DFT (r2SCAN) predicts that monoclinic CdZnCl₄ (P2/m, #10) (remark: doubtful: it includes the strain energy of another functional's geometry) has a heat of formation of -1.34 eV per atom.
MS2 predicts that cubic TiMo (Pm3̄m, #221) has a V/N of 15.6 Å³/atom.
r2SCAN+D3(BJ) predicts that a nanosheet of V₄SSeTe₆ (remark: doubtful) has a work function of 5.01 eV.
DFT (r2SCAN) predicts that tetragonal BaAl₂SnO₆ (P4/mmm, #123) (at 1.5 GPa) has a V/N of 10.6 Å³/atom.
DFT (PBEsol) gives trigonal Ga₃Al₃P₅As (P3m1, #156) a V/N of 20.7 Å³/atom.
DFT (PBEsol) predicts that orthorhombic YSc₅N₆ (Pmmm, #47) (-0.8% biaxial strain in the (001) plane) has a V/N of 11.6 Å³/atom.
DFT (r2SCAN) predicts that monoclinic WPtS₄ (P2/m, #10) has a DOS within ~0.2 eV of EF of 0.432 states/eV per atom.
DFT (PBEsol) gives rhombohedral Li₂Cr₃SO₈ (R3̄m, #166) a density ρ of 3.992 g/cm3, an average nearest-neighbor distance ⟨dNN⟩ of 1.880 angstrom, a cell length a of 5.820 angstrom, a unit-cell edge length c of 14.03 angstrom and a mean bond length between the S site and its 6 nearest neighbours of 1.858 angstrom.
GFN1-xTB (tight binding) predicts that 1T-NbSe2 (P-3m1) (-3% biaxial strain in the (0001) plane, other dimensions held) (remark: without LO-TO splitting) has a highest phonon wavenumber at q = 0 (without LO–TO splitting) of 300 cm-1.
MACE-MPA-0 (machine-learned potential) gives HfTiO4 (I-4m2) (-0.8% biaxial strain in the (001) plane) a lowest optical phonon frequency at Γ (imaginary shown as negative) of -117.9 cm-1.
Experiment gives InN (P63mc) a volume of 15.39 Å³/atom (diffraction). DFT (LDA) gives rock-salt InN (Fm3̄m, #225) a V/N of 12.4 Å³/atom.
PBE0@PBE gives orthorhombic Al₆P₅As (C222, #21) a calculated bandgap of 2.78 eV.
PBE+D3(BJ) gives orthorhombic LaYTe₆ (Amm2, #38) (remark: doubtful) a DOS within ~0.2 eV of EF of 0.250 states/eV per atom.
DFT (PBE) predicts that ZnSnN2 (P3m1) has a V/N of 14.1 Å³/atom.
Experimentally, LiCl (Fm-3m) at ambient pressure has a band gap of 9.4 eV. GW (G₀W₀@PBE) predicts that rock-salt LiCl (at 6 GPa) has a calculated bandgap of 9.56 eV.
DFT (PBE) gives monoclinic CuSbS₂ (C2/c, #15) an average Cu-site bond length (first coordination sphere) of 2.295 angstrom.
LDA+U predicts that AlVO2Se2 (P-6m2) (at 6 GPa) (remark: doubtful) has a near-EF spin polarization of -22.73 %.
SevenNet-l3i5 (machine-learned potential) predicts that cubic VFe₂Al (Fm3̄m, #225) (+1% biaxial strain in the (110) plane) has a strain energy per atom of 1.818 meV/atom and an average of the two in-plane principal stresses (tension taken as positive) of 2.494 GPa.
rSCAN predicts that cubic TiGe (F4̄3m, #216) has a calculated bandgap of 0.42 eV.
DFT (PBE) gives Mg2SnSiO6 (R3) a calculated minimum direct band gap of 3.471 eV.
DFT (LDA) gives pyrochlore Lu2Hf2O7 (Fd-3m) (remark: doubtful: it includes the strain energy of another functional's geometry) a heat of formation of -3.90 eV per atom.
SevenNet-l3i5+D3(BJ) (machine-learned potential) predicts that hexagonal WMoS₂Se₂ (P6̄m2, #187) has a heat of formation of -0.79 eV per atom.
PET-OMat-S (machine-learned potential) predicts that tetragonal Mg₆Zn₂AlN (P4/mmm, #123) has a heat of formation of 0.18 eV per atom.
DFT (PBEsol) gives tetragonal BaCuZrO₄ (I4mm, #107) a heat of formation of -2.36 eV per atom.